Calculated properties

| formula | symmetry | system | theory | calculated band gap Eg [eV] | experiment |
|---|---|---|---|---|---|
| RbGeCl3 | Pna21 | - | HSE06 | 3.59 | RbGeCl3 (P21/m): optical gap = 3.9 eV (powder, UV-visible absorption edge) |
| VCuLi2S4 | No. 111 | - | HSE06 | 2.35 | - |
| ZnBaF4 | No. 36 | - | GW (G0W0@r2SCAN) | 8.94 | - |
| GeOHF | No. 19 | - | HSE06 | 3.84 | - |
| Li2Te | No. 215 | - | r2SCAN | 2.79 | - |
| PtRbCsC2 | No. 156 | - | HSE06 | 1.93 | - |
| CdLuCI | No. 164 | start: r²SCAN | GW (G0W0@r2SCAN) | 2.13 | - |
| BeNi2Si | No. 225 | - | PBE | 0.00 | - |
| B4COCl6 | No. 160 | - | HSE06+D3 | 5.35 | - |
| Hf5Te4 | I4/m | - | r2SCAN+rVV10 | 0.00 | - |
| ZnRbP | No. 129 | - | DD-r2SCANH with spin-orbit coupling | 1.14 | - |
| vacancy-ordered double perovskite Cs2SnCl6 | Fm-3m | - | HSE06 | 3.94 | optical gap = 4.66 eV (diffuse reflectance) |
| NiScAs | No. 216 | - | HSE06 | 0.72 | - |
| ZrFeS | No. 216 | - | HSE06 | 1.31 | - |
| Au2SrCsSb2 | No. 164 | - | r2SCAN+rVV10 | 0.00 | - |
| Sc2NF2 | No. 164 | - | PBE | 0.00 | - |
| KRbCs3I5 | No. 160 | - | r2SCAN+rVV10 | 4.34 | - |
| TlOBr | No. 59 | - | r2SCAN+rVV10 | 1.00 | - |
| PtPI | No. 216 | - | HSE06 | 1.31 | - |
| vacancy-ordered double perovskite TiK2Cl6 | - | - | DD-r2SCANH | 4.78 | - |
| NaCaAs | P4/nmm | - | HSE06 | 1.71 | - |
| Zn5Li7Ge3 | No. 215 | - | r2SCAN | 0.00 | - |
| CuKS | No. 62 | - | DD-r2SCANH with spin-orbit coupling | 4.14 | - |
| HfTl2F6 | No. 164 | - | r2SCAN | 5.40 | - |
| Be7P2Se4 | No. 194 | - | HSE06 | 2.15 | - |
| Ca2AsI | No. 166 | - | G0W0 with spin-orbit coupling | 2.78 | - |
| Ba2ThMn2As4 | R-3m | - | HSE06 | 0.56 | - |
| CsRbSn4 | F-43m | - | r2SCAN | 0.00 | - |
| CsLiPbS2 | I-4m2 | - | r2SCAN | 0.53 | - |
| RhKO2 | No. 166 | - | GW (G0W0@r2SCAN) | 2.98 | - |
| Cs2NaScH6 | Fm-3m | - | r2SCAN | 3.33 | - |
| Zn2Si2O9B2 | No. 4 | - | HSE06 | 5.92 | - |